DFT results

[GFN1-xTB (tight binding)] tungsten disulfide, free-standing 2D crystal, uniaxial strain of +1.5% parallel to the shortest primitive vector (remark: without LO-TO splitting): highest zone-center phonon = 446 cm⁻¹
[MACE-MPA-0 (machine-learned potential)] rhombohedral Sn4PbGe5 in R3m, #160 (remark: without LO-TO splitting): highest zone-center phonon = 227 cm⁻¹
[PBE+D3(BJ)] 1T-HfS2 in P-3m1, +1% biaxial strain in the (0001) plane (remark: without LO-TO splitting): highest zone-center phonon = 328 cm⁻¹; vs observed: unstrained HfS2 (1T, P-3m1): highest zone-centre phonon 337.4 cm⁻¹ (single crystal, 300 K, Raman scattering)
[LDA] tetragonal Ni2NCl in P-4m2, #115 (remark: without LO-TO splitting): highest zone-center phonon = 776 cm⁻¹